1. zirconium titanium oxide ZrTiO4 (C2/m, monoclinic), (100) face, 5.1 Å film: MACE-MPA-0+D3(BJ) (machine-learned potential) γ_surf 1.25 J m-2
2. B4 N3 P1 (R-3m, rhombohedral): PET-MAD-S 1.6+D3(BJ) (machine-learned potential) V/N 11.4 Å^3/atom
3. GeSi2N4 (P21/m), (010) surface, 7.4 Å film: revTPSS EA 4.61 eV
4. TiAu2 (I4/mmm), (001) surface, 4.2 Å film: r2SCAN (remark: doubtful: it includes the strain energy of another functional's geometry) γ_surf 1.43 J m-2
5. tungstenite (WS2) (P6_3/mmc, hexagonal), P(S), 1 in 16: rev-vdW-DF2 lattice parameter a 3.183 Å, c 12.20 Å, average of the 3 shortest interatomic distances from the doping site 2.425 Å, ΔV_atom/V_atom -0.749 %
6. B1 ZnO: rigid-ion Morse (force field) highest phonon frequency at q = 0 for the cell used in the calculation 678.0 1/cm
7. rhombohedral AgSbTe2, (11-20) face, 6.4 Å film: PBEsol average nearest-neighbor distance 2.874 Å, distance between the top and bottom atomic planes of the slab 4.265 Å, shortest interatomic distance 2.831 Å
8. As2 In6 P1 Sb3 (P31m, trigonal): PET-OMAD-S (machine-learned potential) B0 47 GPa
9. gallium aluminum phosphide GaAlP2 (Cm, monoclinic), Sn(P) (site 1 of 6), 16.7% Sn: PBE lattice parameter a 20.99 Å, length of lattice vector b 3.832 Å, c 6.606 Å, average of the 4 shortest interatomic distances from the doping site 2.678 Å, ΔV_atom/V_atom 6.125 %
10. LiAg2Ga (Fm-3m), (110) surface, 4.5 Å film: PBE γ_surf 0.68 J m-2
11. CuAlH4 (Cmmm), (100) surface, 8.8 Å film: PBE+D3(BJ) WF 4.21 eV
12. hafnium titanium nitride HfTi2N3 (Immm, orthorhombic), (010) face, 8.7 Å film: PBE calculated electronic band gap 0.00 eV
13. NaCl-type SnSe, (001) face, 9.0 Å film: r2SCAN ionization potential 4.17 eV [experimental value: SnSe (orthorhombic (GeS-type, Pnma)): ionisation energy = 4.92 eV ((100) face, XPS secondary cut-off)]
14. aluminum fluoride AlF3 (R-3m, rhombohedral): PBEsol lattice parameter a 5.104 Å, c 6.248 Å, density ρ 2.968 g/cm³, average nearest-neighbor distance 1.804 Å, average bond length from Al to its 6 closest atoms 1.804 Å [experimental value: AlF3 (trigonal, R-3c): density = 3.1 g/cm³]
15. Ge1 Mg2 N4 Si1 (P2_1, monoclinic): PET-OMat-S (machine-learned potential) isotropic shear modulus μ (Hill approximation) 95.68 GPa, Hill Young's modulus EH 238.4 GPa, highest phonon frequency at q = 0 for the cell used in the calculation 878.7 1/cm, VRH Poisson's ratio 0.246, aggregate compressional wave velocity VP 8.733 km/s, polycrystalline transverse sound velocity 5.068 km/s
16. Si1 Sn1 (Imm2, orthorhombic), V(Si)^0 (site 3 of 3), 30-atom cell, Si-rich: PBEsol ΔEf 0.87 eV
17. WMoAl10 intermetallic (P312, trigonal), Zn(Al) (site 1 of 5), 3.33% Zn: PBE density of states N(E) averaged over approximately EF ± 0.4 eV 0.209 states/eV per atom
18. Ba4 Cl1 I7 (Pm, monoclinic): r2SCAN isotropic shear modulus μ (Hill approximation) 7.76 GPa, Hill Young's modulus EH 20.71 GPa, highest phonon frequency at q = 0 for the cell used in the calculation 132.6 1/cm, E_mix (ref. BaCl2 and BaI2, both Pnma) 0.944 meV atom⁻¹, VRH Poisson's ratio 0.334, aggregate compressional wave velocity VP 2.514 km/s
19. barium copper zinc arsenide BaCuZnAs2 (I-4m2, tetragonal), Cs(Ba), 1 in 5: PET-OMat-S (machine-learned potential) ΔE_sub 1.88 eV
20. monoclinic InSe, two-dimensional structure, 4 layers: HSE06@PBE calculated electronic band gap 1.89 eV [experimental value: InSe (gamma, layered, R3m): optical gap = 1.48 eV (few layers, 5 layers, 300 K, photoluminescence)]
21. gallium aluminum oxide GaAlO3 (R-3, rhombohedral), (11-20) face, 4.9 Å film: revPBE+D3(BJ) ionization potential 6.63 eV
22. Bi1 Nb1 O8 Si2 (I-4m2, tetragonal), (100) face, 6.8 Å film: PBE ionization potential 6.82 eV
23. C1 Ge2 Si1 (P-4m2, tetragonal), C(Si)^0, 32-atom cell: WC density of states N(E) averaged over approximately EF ± 0.4 eV 0.065 states/eV per atom
24. niobium tungsten selenide NbWSe4 (P-6m2, hexagonal), Sb(W), 1 in 4: r²SCAN+D3(BJ) lattice parameter a 3.471 Å, c 12.79 Å, average of the 6 shortest interatomic distances from the doping site 2.699 Å, ΔV_atom/V_atom 4.599 %